## GeAs3 (space group R-3m)
r²SCAN, from the Fermi surface results
mean plasma frequency: 4.44 eV

## Be3Ni2Zr (space group P6/mmm)
r²SCAN+rVV10, from the Fermi surface results
mean plasma frequency: 4.81 eV

## tantalum disulfide (space group R3m)
r²SCAN, from the Fermi surface results
mean plasma frequency: 3.83 eV
experiment: TaS2 (P63/mmc): plasma energy 2.98 eV (roughly, in the basal plane, from the integrated optical conductivity, on a single crystal)

## MoSn2S2 (space group P-6m2)
r²SCAN, from the Fermi surface results
mean plasma frequency: 6.57 eV

## HgAu3 (space group P6_3/mmc)
r²SCAN, from the Fermi surface results
mean plasma frequency: 7.90 eV

## SnIn2Cd (space group P4/mmm)
r²SCAN, from the Fermi surface results
mean plasma frequency: 9.31 eV

## AlZn2CuPd2 (space group Pmc2_1)
r²SCAN, from the Fermi surface results
mean plasma frequency: 7.01 eV

## Ni3Ga3Al (space group R3m)
r²SCAN, from the Fermi surface results
mean plasma frequency: 5.95 eV

## BiCsO3 (space group Pm-3m)
r²SCAN, from the Fermi surface results
mean plasma frequency: 2.32 eV

## Hf4CN3 (space group I4/mmm)
r²SCAN, from the Fermi surface results
mean plasma frequency: 7.11 eV

## Pt2Te (space group P6_3/mmc)
r²SCAN, from the Fermi surface results
mean plasma frequency: 6.10 eV

## PdNi2P (space group Cmcm)
r²SCAN, from the Fermi surface results
mean plasma frequency: 4.37 eV

## CaY4Ni2Bi (space group I4/mcm)
r²SCAN, from the Fermi surface results
mean plasma frequency: 1.92 eV

## In2CdMg (space group P4/mmm)
r²SCAN+rVV10, from the Fermi surface results
mean plasma frequency: 9.49 eV

## ZnIn (space group P63/mmc)
r²SCAN+rVV10, from the Fermi surface results
mean plasma frequency: 8.37 eV

## Al4Pt2Li (space group P4/mmm)
r²SCAN, from the Fermi surface results
mean plasma frequency: 7.24 eV